DFT results

| Crystal | Space group | System | Functional | Remark | Result | measured |
|---|---|---|---|---|---|---|
| LiH | Fm-3m | - | B3LYP | - | computed smallest direct gap 4.75 eV | - |
| full-Heusler Co2TiGa | - | - | vdW-DF-cx | - | atomic volume 12.0 Å3/atom | volume 12.47 Å³/atom (diffraction) |
| orthorhombic OsB2 | - | - | vdW-DF3-opt2 | - | bulk elastic modulus 318 GPa | bulk modulus 343 GPa (equation of state) |
| kesterite Cu2ZnGeS4 | - | with r2SCAN cell and atomic positions | r²SCAN with independent particles and HSE06's gap, where absorption reaches 1 per μm | - | computed optical band gap 1.99 eV | band gap 2.07 eV (300 K, optical transmission) |
| perovskite YTiO3 | Pnma | - | BLYP | - | atomic volume 12.0 Å3/atom | volume 11.47 Å³/atom (127 K, diffraction) |
| rock-salt CrN | Fm-3m | - | SCAN | - | unit-cell edge length a 4.139 Å | a = 4.15 Å (B1-NaCl, bulk) |
| B2 TiCo | Pm-3m | - | optB86b-vdW | - | net magnetization 0.40 μ_B/atom | - |
| LiMnPO4 | Pnma | - | DFT-LDA | of the electrons alone, at long wavelengths | refractive index n 1.90; linear birefringence 0.0860 | refractive index 1.682 (lithiophilite, olivine type, at 589 nm, greatest principal value, natural mineral), size of the birefringence 0.014 (lithiophilite, at 589 nm, approximate maximum birefringence) |
| high-temperature monoclinic Bi2MoO6 | - | - | B3LYP | it relaxed far from the starting structure | ΔEf -1.69 eV/atom | - |
| antifluorite Na2O | - | - | DFT (PBEsol) | - | unit-cell edge length a 5.522 Å | a = 5.561 Å (antifluorite) |
| ε-FeSi | P213 | - | r²SCAN+D3 | - | isotropic shear modulus 175 GPa; isotropic modulus of elasticity E 428 GPa; orientation-averaged Poisson's ratio 0.219; elastic stiffness constant C11 468 GPa; elastic stiffness constant C12 147 GPa; elastic stiffness constant C13 147 GPa | shear modulus 116.5 GPa (ultrasonic interferometry with synchrotron X-rays), Young's modulus 310 GPa, C11 346.3 GPa (single crystal, 6.5 K, ultrasonic pulse-echo), C12 112.9 GPa (single crystal, 292.8 K, ultrasonic pulse-echo) |
| Ca4LaO(BO3)3 | Cm | - | r2SCAN meta-GGA | - | bulk elastic modulus 103 GPa | - |